## HS2V (space group No. 11)
r2SCAN+rVV10 results
in-plane electron effective mass: 2.8 m_0
m_e* (DOS): 6.8 m_0
N_c at 300 K: 4.4e+20 cm^-3
separation between the lowest conduction band and the next one of the same spin: 0.00 eV
hole effective mass m_p*: 2.9 m_0
effective mass of holes within the layers: 2.3 m_0

## CuC6N2H4SCl (space group No. 46)
r2SCAN+rVV10 results
in-plane electron effective mass: 4.8 m_0
m_e* (DOS): 4.9 m_0
N_c at 300 K: 2.7e+20 cm^-3
energy distance from the lowest conduction band to the next: 0.11 eV
hole effective mass m_p*: 7.0 m_0
effective mass of holes within the layers: 4.8 m_0

## BrClCr2Se2 (space group No. 25)
r2SCAN+rVV10 results
in-plane electron effective mass: 0.41 m_0
m_e* (DOS): 2.1 m_0
N_c at 300 K: 7.9e+19 cm^-3
separation between the lowest conduction band and the next one of the same spin: 0.01 eV
exchange splitting between the conduction band minima of the two spin channels: 1.42 eV
hole effective mass m_p*: 0.40 m_0

## HfP2S8 (space group No. 12)
r2SCAN+rVV10 results
in-plane electron effective mass: 0.65 m_0
m_e* (DOS): 1.4 m_0
N_c at 300 K: 4.2e+19 cm^-3
energy distance from the lowest conduction band to the next: 0.88 eV
hole effective mass m_p*: 1.4 m_0
effective mass of holes within the layers: 1.4 m_0

## Sn3Se2S2 (space group C2/m)
r2SCAN+rVV10 results
in-plane electron effective mass: 0.41 m_0
m_e* (DOS): 0.85 m_0
N_c at 300 K: 2e+19 cm^-3
energy distance from the lowest conduction band to the next: 1.14 eV
hole effective mass m_p*: 0.53 m_0
effective mass of holes within the layers: 0.67 m_0

## barium hypophosphite (Ba(H2PO2)2) (space group No. 68)
r2SCAN+rVV10 results
in-plane electron effective mass: 0.82 m_0
m_e* (DOS): 0.77 m_0
N_c at 300 K: 1.7e+19 cm^-3
energy distance from the lowest conduction band to the next: 0.77 eV
hole effective mass m_p*: 1.8 m_0
effective mass of holes within the layers: 1.8 m_0

## ZrS3 (space group P21/m)
r2SCAN+rVV10 results
in-plane electron effective mass: 0.58 m_0
m_e* (DOS): 1.3 m_0
N_c at 300 K: 3.7e+19 cm^-3
energy distance from the lowest conduction band to the next: 0.40 eV
hole effective mass m_p*: 0.99 m_0
effective mass of holes within the layers: 0.73 m_0
observed: hole mass = 0.87 m_e (along b, nano-ARPES)

## GdI4 (space group C2/m)
r2SCAN+rVV10 results
in-plane electron effective mass: 1.1 m_0
m_e* (DOS): 3.9 m_0
N_c at 300 K: 1.9e+20 cm^-3
separation between the lowest conduction band and the next one of the same spin: 0.57 eV
hole effective mass m_p*: 3.6 m_0
effective mass of holes within the layers: 5.0 m_0